| formula | symmetry | system | theory | remark | result | observed |
|---|---|---|---|---|---|---|
| GaAl3N2P2 | P3m1 | +4.5% (0001) biaxial strain | HSE12s | - | calculated direct band gap 0.452 eV | - |
| BaAg2SnS2Se2 | C2 | -1% (001) biaxial strain | HSE06 | without LO-TO splitting | highest optical phonon frequency at Γ 346 cm-1 | - |
| Hf2SnS3Se3 | P3m1 | -1.5% (0001) biaxial strain | LDA | - | mean atomic volume 21.7 Å3/atom | - |
| Rb2MoH4Br2 | I4/mmm | - | r²SCAN | - | mean atomic volume 22.7 Å3/atom | - |
| Zn3SnTe4 | I-42m | - | HSE06 | - | mean atomic volume 32.9 Å3/atom | - |
| Ce2BiO2 | I4/mmm | - | PBEsol | - | D_calc 8.559 g cm⁻³; avg. NN distance rNN 2.544 Å; lattice parameter a 3.976 Å; c 12.79 Å; average of the 4 shortest interatomic distances from the Ce site 2.315 Å | a = 4.034, c = 13.736 Å (diffraction) |
| CdHgZn2Te4 | P-42m | - | PBEsol | - | calculated direct band gap 0.414 eV | - |
| In2AlGaSe4 | P1 | - | LDA | - | mean atomic volume 25.0 Å3/atom | - |
| Mg2Sn2P3As | C2 | - | PET-MAD-S 1.6 (machine-learned potential) | - | shear modulus (VRH average) 24.60 GPa; Young's modulus (Voigt–Reuss–Hill average) 64.46 GPa; νH 0.310; polycrystalline longitudinal sound velocity 4.949 km/s; transverse sound velocity vt of the polycrystalline aggregate 2.597 km/s; Debye characteristic temperature from elastic data 292.5 K | - |
| ZrTi2O6 | Cm | pressurized to 2.5 GPa | r²SCAN | - | lowest optical-branch frequency at the BZ center (negative for an imaginary mode) 108.2 cm-1; average electronic part of the relative permittivity 5.396; polarization-averaged long-wavelength refractive index 2.323 | - |
| GaAl2N3 | Immm | under uniaxial strain of -2.4% in the [010] direction | r²SCAN | - | lowest optical-branch frequency at the BZ center (negative for an imaginary mode) 177.0 cm-1; lattice thermal conductivity at room temperature, averaged over x, y and z 28.84 W m-1 K-1; average κL at room temperature (isotopically pure) 29.10 W m-1 K-1 | - |
| In2BiSbSe4 | P2/m | - | LDA | - | B0 49 GPa | - |
| Pb6Se4S | C2 | - | PBEsol | - | B0 38 GPa | - |
| InGeCrF6 | P3 | lattice fixed to that of InSnCrF6 | r2SCAN+rVV10 | doubtful | largest local magnetic moment (spin contribution) 2.517 μ_B | - |
| BaNi3 | R-3m | - | HSE06 | doubtful: the cells may be in different spin or electronic states, so their differences needn't come from the stated change | mean atomic volume 19.1 Å3/atom | - |
| Pd3In | Pm-3m | under uniaxial strain of +2% in the [001] direction | LDA | - | DOS within ~0.2 eV of EF 0.804 states/eV per atom; mean magnitude of the group velocity on the Fermi surface 3.596 10⁵ m/s; strain energy 1.278 meV per atom; uniaxial stress (+ tensile, − compressive) 1.453 GPa | - |